r2SCAN predicts that AlB2-type zirconium boride (P6/mmm) has an average volume per atom of 10.3 Å3/atom. In experiments on it, the volume is 10.18 Å³/atom (diffraction). rev-vdW-DF2 predicts that hexagonal ZrRuNb₂N₄ (P6̄m2) (remark: doubtful: it includes the strain energy of another functional's geometry) has a heat of formation of -0.84 eV atom⁻¹. PBEsol predicts that zinc-blende boron nitride (-1% uniaxial strain along [110]) has a bulk modulus B_0 of 397 GPa. Measurements on unstrained BN (cubic, F-43m) find a bulk modulus of 369 GPa. PBEsol gives NaSbF6 (Fm-3m) (+1.5% uniaxial strain along [111]) an electron effective mass of 0.87 mₑ. AM05 gives fcc Ir (Fm-3m) (+1.2% uniaxial strain along [001]) an electronic density of states near the Fermi level (within about 0.2 eV) of 0.901 states/eV per atom, a mean Fermi velocity ⟨v_F⟩ of 7.996 10⁵ m/s, a ħω_p (directional average) of 10.65 eV, an in-plane Drude plasma frequency of 10.63 eV, an unscreened plasma frequency along c of 10.70 eV and a direction-averaged ρλ of 3.694 10⁻¹⁶ Ω m². As measured, Ir (Fm-3m) has a product of resistivity and mean free path of 3.8 10⁻¹⁶ Ω m² (film, 295 K, by Fuchs' model, Fuchs-Sondheimer fit of resistivity against thickness). LDA predicts that rhombohedral ZrTiC (R3m) has an average volume per atom of 14.4 Å3/atom. PBEsol predicts that hexagonal KNbS₂ (P6₃/mmc) (remark: without LO-TO splitting) has a top zone-centre optical mode of 415 cm-1. SCAN predicts that cubic Ta₃TiC₄ (Pm3̄m) (remark: doubtful: it includes the strain energy of another functional's geometry) has an enthalpy of mixing ΔH_mix from the Fm3̄m end members TaC and TiC of -60.30 meV atom⁻¹. PBEsol gives WMo (P21/m) a density of 14.97 g/cm3, a mean nearest-neighbour (NN) spacing of 2.715 angstrom, a unit cell dimension a of 2.719 angstrom, a unit-cell parameter b of 4.452 angstrom, a lattice parameter c of 5.206 angstrom and a β angle of the conventional unit cell of 100.0 deg. PBEsol gives trigonal trimagnesium diantimonide (P3̄m1) a lowest q = 0 optical phonon frequency ν_opt (minus sign if imaginary) of 73.39 cm-1. PBEsol gives rhombohedral ordered Sc₀.₅In₀.₅N (R3m) (at 10 GPa) an electron effective mass of 0.22 mₑ. PBE gives K2Te (Fm-3m) (+2% biaxial strain in the (001) plane) a calculated VBM–CBM gap of 2.10 eV.